Calculated properties

We ran BLYP on cubic BaZrO₃ (space group Pm3̄m) (remark: without LO-TO splitting) and found that its highest zone-center phonon frequency is 456 cm-1. Measurements on it find a highest zone-centre phonon of 516 cm⁻¹ (cubic perovskite, single crystal, infrared reflectivity with Kramers-Kronig analysis).